Task: estimate the r²SCAN result for Ga3Sn (space group No. 221).
Answer: volume per atom 20.5 Å^3/atom

Q: What does r²SCAN give for Zn4S3Te (space group P-4m2) (remark: without LO-TO splitting)?
A: The highest phonon wavenumber at q = 0 (without LO–TO splitting) is 315 cm⁻¹.

Task: estimate the GGA-PBEsol result for Ba2Rh (space group No. 225).
Answer: heat of formation -0.12 eV per atom

Task: estimate the WC result for CaCo2Si2N (space group No. 139).
Answer: density of states N(E) averaged over approximately E_F ± 0.2 eV 0.604 states/eV per atom

Task: estimate the r²SCAN-L result for Ca2Pt2Ga (space group No. 12).
Answer: density of states N(E) averaged over approximately E_F ± 0.4 eV 0.431 states/eV per atom

When unstrained Cs2LiInCl6 (R-3m) is measured, the volume is 28.02 Å³/atom (diffraction).
Q: What does PET-OMat-S (machine-learned potential) give for Cs2LiInCl6 (space group No. 164) (uniaxially strained by +0.75% along [1-100])?
A: The volume per atom is 31.1 Å^3/atom.

Task: estimate the TASK result for B2NP (space group Pmn21).
Answer: theoretical minimum direct band gap 0.912 eV

Task: estimate the MS0 result for KNa5H4F2 (space group No. 65).
Answer: volume per atom 14.6 Å^3/atom